{"compound": "InS₂Sc", "space_group": "R3m, No. 160", "method": "HSE06 hybrid DFT", "calculated band gap [eV]": 0.89}
{"compound": "Ba2Pt3InGa4", "space_group": "P-4m2", "method": "r2SCAN meta-GGA", "calculated band gap with spin-orbit coupling [eV]": 0.00}
{"compound": "InIr₄La₈", "space_group": "C2/m, No. 12", "system": "193Ir Mössbauer parameters", "method": "r2SCAN meta-GGA", "mean isomer shift against Ir metal [mm/s]": 3.27}
{"compound": "RaGa2I8", "space_group": "C2/m", "method": "r2SCAN+rVV10", "energy above hull [meV/atom]": 22, "cohesive energy [eV/atom]": 2.70, "density [g/cm³]": 4.73, "formation energy with spin-orbit coupling [eV/atom]": -0.921}
{"compound": "BeSe₂Zn", "space_group": "Pmc2₁, No. 26", "method": "r2SCAN meta-GGA", "mean Bader basin volume (Zn) [Å³]": 14.2, "mean Bader basin volume (Be) [Å³]": 2.4, "mean Bader basin volume (Se) [Å³]": 31.4}
{"compound": "Y4IrIn", "space_group": "F-43m", "method": "r2SCAN meta-GGA", "field gradient Vzz (In) [×10²¹ V/m²]": 11.8, "field gradient's asymmetry (In)": 0.00, "quadrupole coupling size (In) [MHz]": 220, "highest NQR line (In) [MHz]": 36.7}
{"compound": "Ir₄La₂Si₃Ti", "space_group": "P4̄m2, No. 115", "method": "r2SCAN meta-GGA", "resistivity times mean free path along worst axis [×10⁻¹⁶ Ω m²]": 57.7}
{"compound": "praseodymium disilicate", "space_group": "P2₁/c, No. 14", "method": "r2SCAN meta-GGA", "volume [Å³ per atom]": 14.1, "lab value": "volume = 13.87 Å³/atom (diffraction)"}